DFT results

r2SCAN+rVV10 run on RbTlIBr [No. 123] finished: atomic volume = 42.0 Å³/atom
r²SCAN run on URu₃B₂ [No. 191] finished: atomic volume = 12.9 Å³/atom; vs lab value: volume = 12.81 Å³/atom (diffraction)
r2SCAN+rVV10 run on ThPuTe₆ [No. 38] finished: atomic volume = 31.2 Å³/atom
r2SCAN+U run on Co₃CrO₈ [No. 9] finished: atomic volume = 9.6 Å³/atom
r2SCAN+U run on Li₂CoMn(PO₄)₂ [No. 11] finished: atomic volume = 10.4 Å³/atom
r²SCAN run on W3NiRh4 [I4/mmm] finished: atomic volume = 14.0 Å³/atom
r2SCAN+U run on CrRuO₄ [No. 65] finished: atomic volume = 10.1 Å³/atom
r²SCAN run on Y₄Si₇ [No. 25] finished: atomic volume = 20.1 Å³/atom
r²SCAN run on TiVSi₂As₂ [No. 99] finished: atomic volume = 15.0 Å³/atom
r²SCAN run on Ca₂YZn₉ [No. 166] finished: atomic volume = 17.9 Å³/atom
r²SCAN run on LaGdO₂Te [No. 107] finished: atomic volume = 21.1 Å³/atom
r²SCAN run on RbOsO₃ [No. 194] finished: atomic volume = 16.7 Å³/atom